First-principles data

tetragonal CuIr8 [#139] by r²SCAN -> reflectance at a wavelength of 450 nm 73 %, reflectance at a wavelength of 550 nm 75 %, reflectance at a wavelength of 633 nm 76 %, reflectance at a wavelength of 650 nm 76 %
La2ZrN2S2 [I4/mmm] by r2SCAN shifted to the HSE06 gap -> computed absorption onset relative to the band gap 0.02 eV, direct-transition absorption onset at α = 10 × 10⁴ cm⁻¹ 3.16 eV, linear absorption coefficient (direct transitions, 589 nm) 4.2 per μm, ideal solar cell efficiency η (thickness L = 0.5 μm, direct absorption) 28.8 %
orthorhombic Cu2Mg4La [#65] by r²SCAN -> interband contribution to ε_2 at 0.5 eV 96, interband contribution to ε_2 at 0.75 eV 49, interband contribution to ε_2 at 1 eV 26, interband contribution to ε_2 at 1.25 eV 27, interband contribution to ε_2 at 1.5 eV 22, interband contribution to ε_2 at 2 eV 14
monoclinic Zn3Pt2Sc2 [#12] by r²SCAN -> reflectance at a wavelength of 450 nm 45 %, reflectance at a wavelength of 550 nm 55 %, reflectance at a wavelength of 633 nm 58 %, reflectance at a wavelength of 650 nm 59 %
tetragonal Sn4NiFe [#124] by r²SCAN -> n(Fe 3d) per atom summed over filled states 6.9, mean energy of the filled iron 3d states measured from the Fermi level -2.54 eV, n(Ni 3d) per atom summed over filled states 8.9, mean energy of the filled nickel 3d states measured from the Fermi level -2.12 eV, n(Sn 5s) per atom summed over filled states 1.5, mean energy of the filled tin 5s states measured from the Fermi level -7.30 eV
tetragonal In2AuPtCa [#129] by r²SCAN -> n(Pt 5d) per atom summed over filled states 9.2, mean energy of the filled platinum 5d states measured from the Fermi level -3.22 eV, n(Au 5d) per atom summed over filled states 9.7, mean energy of the filled gold 5d states measured from the Fermi level -4.73 eV, n(In 5s) per atom summed over filled states 1.3, mean energy of the filled indium 5s states measured from the Fermi level -5.86 eV
Ru [R-3m] by r²SCAN (remark: metallic, and in good metals electrons carry most of the heat) -> electron thermal conductivity k_e at room temperature (WF law) 63 W m-1 K-1, bulk/shear modulus ratio 1.69, longitudinal sound velocity 6.96 km s⁻¹, speed of sound (transverse waves) 4.00 km s⁻¹, Debye velocity 4.45 km s⁻¹, θ_Debye 555 K, minimal lattice thermal conductivity (k_min) 1.5 W m-1 K-1; vs measured: Ru (P63/mmc): longitudinal speed of sound 6.534 km/s (298 K), transverse speed of sound 3.93 km/s (single crystal, 295 K), Debye temperature 600 K (0 K)
hexagonal SnPt2Er [#194] by r²SCAN -> reflectance at a wavelength of 450 nm 32 %, reflectance at a wavelength of 550 nm 43 %, reflectance at a wavelength of 633 nm 55 %, reflectance at a wavelength of 650 nm 56 %
monoclinic LaK3P2S8 [#14] by r2SCAN+rVV10 -> V_zz(La) -8.12 ×10²¹ V/m², EFG asymmetry parameter η at the La site 0.27, La NQCC (absolute value) 40.5 MHz, highest La NQR frequency 8.61 MHz
orthorhombic In3Au2Ca [#26] by r²SCAN -> free-carrier plasma frequency 4.32 eV, Fermi velocity v_F (rms) 7.46 ×10⁵ m/s, ρ_0λ product 20.9 ×10⁻¹⁶ Ω m², smallest principal plasma frequency 2.97 eV, maximum plasma frequency 5.26 eV, resistivity scaling figure of merit ρλ for the best axis 14.7 ×10⁻¹⁶ Ω m²
monoclinic WInO2 [#12] by r2SCAN+U -> modulus of rigidity 23.5 GPa, Young modulus 65.0 GPa, Poisson ratio 0.38, mass per unit volume 9.28 g/cm³, bulk modulus of elasticity 87.0 GPa, A^U 19
hexagonal SnCo3Mg2 [#194] by r²SCAN -> N(E_F) including spin-orbit coupling 0.47 per eV per atom
CeCr3(BO3)4 [R32] by r2SCAN+U shifted to the HSE06 gap -> direct-transition absorption onset at α = 1 × 10⁴ cm⁻¹ 3.70 eV, computed absorption onset relative to the band gap 0.16 eV, direct-transition absorption onset at α = 10 × 10⁴ cm⁻¹ 5.53 eV, linear absorption coefficient (direct transitions, 589 nm) 0.00 per μm, ideal solar cell efficiency η (thickness L = 0.5 μm, direct absorption) 0.6 %
orthorhombic TiLa3N4 [#31] by r²SCAN -> on-site magnetic moment m_Ti 0.03 Bohr magnetons
tetragonal AlGaMgO4 [#91] by r²SCAN -> n(Ga 4s) per atom summed over filled states 0.5, gallium 4s band centre (filled states only, valence band top at zero) -5.17 eV, n(Ga 4p) per atom summed over filled states 0.8, gallium 4p band centre (filled states only, valence band top at zero) -3.15 eV, n(Al 3p) per atom summed over filled states 0.6, aluminum 3p band centre (filled states only, valence band top at zero) -3.15 eV
cubic Cd7MgTe8 [#216] by r2SCAN+rVV10 -> bandgap pressure coefficient α_P 79.3 meV/GPa, computed dE_g/d ln V -3.35 eV, bulk modulus of elasticity 42.2 GPa
rhombohedral Sn2Ni3 [#166] by r²SCAN -> n(Ni 3d) per atom summed over filled states 8.9, mean energy of the filled nickel 3d states measured from the Fermi level -1.99 eV, n(Sn 5s) per atom summed over filled states 1.5, mean energy of the filled tin 5s states measured from the Fermi level -8.08 eV, n(Sn 5p) per atom summed over filled states 2.8, mean energy of the filled tin 5p states measured from the Fermi level -3.96 eV
AgGa3Al6 [Cmc21] by r²SCAN -> CIELAB lightness L* 94, a* coordinate in CIELAB color space 0.00, b* (CIELAB color) 0.00, chroma C* 0.00
tetragonal Ni9CeSi2 [#141] by r²SCAN -> minimum nickel–silicon bond distance d_min 2.31 Å, minimum cerium–nickel bond distance d_min 3.00 Å
monoclinic ZnPt2 [#12] by r²SCAN -> n(Pt 5d) per atom summed over filled states 9.1, mean energy of the filled platinum 5d states measured from the Fermi level -3.24 eV, n(Zn 3d) per atom summed over filled states 10, mean energy of the filled zinc 3d states measured from the Fermi level -7.19 eV
monoclinic Mo2Er5O12 [#5] by r2SCAN+U -> mean Bader basin volume V_Bader of Er 12.8 Å3, mean Bader basin volume V_Bader of Mo 9.4 Å3, mean Bader basin volume V_Bader of O 13.4 Å3
tetragonal PuTlRb2O6 [#139] by HSE -> computed smallest valence-to-conduction band separation at the same k-point 2.86 eV
monoclinic Ir8Fe3 [#12] by r²SCAN -> C11 529 GPa, C12 222 GPa, C13 161 GPa, C22 443 GPa, C23 240 GPa, C33 506 GPa
K2TbPuTe4 [P2/m] by r2SCAN+rVV10 (remark: 4f levels left out) -> computed smallest valence-to-conduction band separation at the same k-point 0.92 eV, computed band-gap energy (incl. SOC) 0.64 eV